DFT results

## BeZn2CdSe4 [P-42m]
DFT (PBEsol) results
ΔE$_f$: -0.64 eV per atom

## Cs2TeI4 [I4/mmm]
HISS results
θ$_D$ from elastic constants: 87.52 K

## rhombohedral Co3 La2 Ni1 [R-3m]
DFT (PBEsol) results
atomic volume: 15.4 Å^3/atom

## tetragonal Ag2 Co1 O4 Si1 [I-42m]
SevenNet-0 (machine-learned potential) results
elastic stiffness c44: 15.81 GPa
ν$_H$: 0.410
polycrystalline longitudinal sound velocity: 4.826 km s⁻¹
transverse wave speed c$_T$ in a polycrystalline solid: 1.886 km s⁻¹
θ$_D$ from elastic constants: 267.9 K

## tetragonal Ag3 Hg4 [I4/mmm]
DFT (r2SCAN) results
atomic volume: 20.5 Å^3/atom

## trigonal Mg1 O6 Sn1 Te1 [P312]
MACE-MPA-0 (machine-learned potential) results
bulk modulus B$_0$: 113 GPa

## orthorhombic At3 Br1 N4 Zr4 [Fmm2]
rVV10 results
remark: without LO-TO splitting
ω$_{max}$(Γ): 724 cm-1

## alpha-SnS [Pnma], -2.4% biaxial strain in the (010) plane
hybrid DFT (HSE06) results
calculated energy band gap: 1.35 eV
experiment: unstrained SnS (orthorhombic layered, Pnma): band gap = 1.15 eV (80 K, optical absorption)

## hexagonal Cu2 Si1 Sr1 [P6$_3$/mmc], lattice parameters set to CaCu$_2$Si values
DFT (PBEsol) results
density of states within about 0.2 eV of the Fermi energy: 0.338 states/eV per atom

## V2MoW [Pmmm]
DFT (LDA) results
density of states within about 0.4 eV of the Fermi energy: 0.933 states/eV per atom

## tetragonal Cd1 K1 Na1 Te2 [I-4m2]
vdW-DF3-opt1 results
bulk modulus B$_0$: 21 GPa

## rhombohedral Hg1 Mg1 S4 Zn2 [R3m], -2.4% equibiaxial strain in (0001)
TASK results
calculated energy band gap: 2.10 eV

## hexagonal Mg3 O4 Zn1 [P-6m2]
r²SCANh results
calculated minimum direct energy gap: 4.231 eV

## rhombohedral As1 Ca1 Cl1 Hg1 [R-3m]
rVV10 results
Voigt–Reuss–Hill shear modulus: 12.56 GPa
modulus of elasticity (Hill average): 34.29 GPa
elastic stiffness c11: 72.26 GPa
elastic stiffness c12: 38.06 GPa
elastic stiffness c13: 31.21 GPa
elastic stiffness c33: 47.95 GPa

## rhombohedral Hg1 Pb6 Se3 Te4 [R3m]
r²SCAN+SOC results
calculated energy band gap: 0.00 eV

## monoclinic O8 Sn3 Sr2 [C2/m]
B3LYP results
bulk modulus B$_0$: 108 GPa

## monoclinic Be1 Cu1 Ga1 Te3 [Cm]
SevenNet-0+D3(BJ) (machine-learned potential) results
wavenumber of the lowest-lying optical phonon at the Brillouin zone centre (negative if imaginary): 47.19 cm-1

## 2H-SnS2 [P-3m1], +1.5% shear strain between [0001] and [11-20]
rVV10 results
wavenumber of the lowest-lying optical phonon at the Brillouin zone centre (negative if imaginary): 181.2 cm-1

## orthorhombic Au1 Sb2 [Pnnm]
DFT (PBEsol) results
atomic volume: 25.9 Å^3/atom
experiment: Au1 Sb2 (Fm-3m): volume = 24.57 Å³/atom (diffraction)

## rhombohedral Ba2 Br1 Sb1 [R-3m]
DFT (PBEsol) results
θ$_D$ from elastic constants: 157.6 K

## wurtzite ZnSe [P63mc], at 3 GPa
PET-OMAD-S (machine-learned potential) results
remark: without LO-TO splitting
ω$_{max}$(Γ): 230 cm-1
experiment: ZnSe (zinc blende, F-43m) at ambient pressure: highest zone-centre phonon = 205 cm⁻¹ (powder, 300 K, Raman scattering)

## W2CrSe4Te2 [P3m1], -3.6% uniaxial strain along [0001]
r²SCAN+rVV10 results
remark: not the ground state; doubtful
calculated energy band gap: 0.72 eV

## monoclinic Br1 Cl1 H2 Na4 O2 [Pm], -1% uniaxial strain parallel to [010]
DFT (r2SCAN) results
energy relative to the unstrained structure: 0.314 meV atom⁻¹
longitudinal stress in uniaxial tension (+) or compression (−): -0.633 GPa

## tetragonal Ca1 In5 Pt1 [P4/mmm]
optPBE-vdW results
ΔE$_f$: -0.39 eV per atom

## lautite (CuAsS)
hybrid DFT (HSE06) results
remark: doubtful
calculated energy band gap: 0.58 eV

## Cs2SrOsO6 [Fm-3m]
r²SCAN+D3(BJ) results
calculated minimum direct energy gap: 1.451 eV

## rhombohedral Cd2 Mn2 S1 Se3 [R3m]
SevenNet-l3i5 (machine-learned potential) results
remark: not the ground state
Voigt–Reuss–Hill shear modulus: 26.21 GPa
modulus of elasticity (Hill average): 68.93 GPa
elastic stiffness c11: 97.24 GPa
elastic stiffness c12: 44.06 GPa
elastic stiffness c13: 42.98 GPa
elastic stiffness c33: 104.7 GPa

## tetragonal Be1 Br4 Cu2 [I-42m]
MACE-MPA-0 (machine-learned potential) results
Voigt–Reuss–Hill shear modulus: 12.75 GPa
modulus of elasticity (Hill average): 32.67 GPa
elastic stiffness c11: 40.71 GPa
elastic stiffness c12: 13.62 GPa
elastic stiffness c13: 20.04 GPa
elastic stiffness c33: 34.75 GPa

## Ti3N4 [C2/m]
PET-OMAD-S (machine-learned potential) results
Voigt–Reuss–Hill shear modulus: 139.4 GPa
modulus of elasticity (Hill average): 342.9 GPa
ν$_H$: 0.230
polycrystalline longitudinal sound velocity: 9.344 km s⁻¹
transverse wave speed c$_T$ in a polycrystalline solid: 5.532 km s⁻¹
θ$_D$ from elastic constants: 835.8 K

## trigonal Ba1 Nb2 O8 Ti1 [P-3m1], +1.5% uniaxial strain parallel to [11-20]
DFT (r2SCAN) results
remark: without LO-TO splitting
ω$_{max}$(Γ): 955 cm-1

## Ni3PdTl8 [Pm-3m]
MS-PBEl results
calculated energy band gap: 0.00 eV

## orthorhombic Ge1 Mg2 N4 Zr1 [Pmn2$_1$]
hybrid DFT (HSE06) results
calculated energy band gap: 4.16 eV